Computed values

ScGaS3 (P3m1, #156) was studied in LDA (remark: doubtful: it includes the strain energy of another functional's geometry), where its formation energy per atom equals -1.4 eV per atom.
MgGeTi2O6 (R3) was studied in r2SCAN (remark: doubtful: it includes the strain energy of another functional's geometry), where its formation energy per atom equals -2.7 eV per atom.
Within PBEsol, PdNiGe2 (P21/m, #11) is found to have a formation energy per atom of -0.4 eV per atom.
Within RPBE, Ti2CO (R-3m, #166) (remark: doubtful: it includes the strain energy of another functional's geometry) is found to have a formation energy per atom of -1.7 eV per atom.
Within MACE-MPA-0 (machine-learned potential), MgZnGeSiO6 (R3, #146) is found to have a formation energy per atom of -2.3 eV per atom.
Within PET-MAD-S 1.6+D3(BJ) (machine-learned potential), Ta3NbN4 (Cmm2, #35) is found to have a formation energy per atom of -1.4 eV per atom.
Within PBE, Hf2Pd (I4/mmm, #139) (remark: doubtful: it includes the strain energy of another functional's geometry) is found to have a formation energy per atom of -0.5 eV per atom.
Within PET-OMat-S (machine-learned potential), CoAl2 (I4/mmm, #139) is found to have a formation energy per atom of -0.4 eV per atom.
A 2D slab of BiTaS2Se2 (Cm, #8) (1 ML) was studied in PBE+D3(BJ), where its formation energy per atom equals -0.4 eV per atom.
Within LDA, M'-type yttrium tantalate (remark: doubtful: it includes the strain energy of another functional's geometry) is found to have a formation energy per atom of -3.7 eV per atom. Experimentally, it has a formation enthalpy of -2067 kJ/mol (M' monoclinic, powder, 298 K, oxide melt solution calorimetry with literature oxide enthalpies).
InGa2Al3P6 (Cm, #8) was studied in PBE, where its formation energy per atom equals -0.5 eV per atom.
Within PET-MAD-S 1.6 (machine-learned potential), AgCuAl3 (P3m1, #156) is found to have a formation energy per atom of 0.0 eV per atom.